Calculated properties

tellurium(IV) oxide (space group C2/c) was studied in GGA-PBEsol, where its calculated bandgap energy equals 2.44 eV. When TeO2 (P41212) is measured, the band gap is 3.58 eV (powder, 295 K, diffuse reflectance).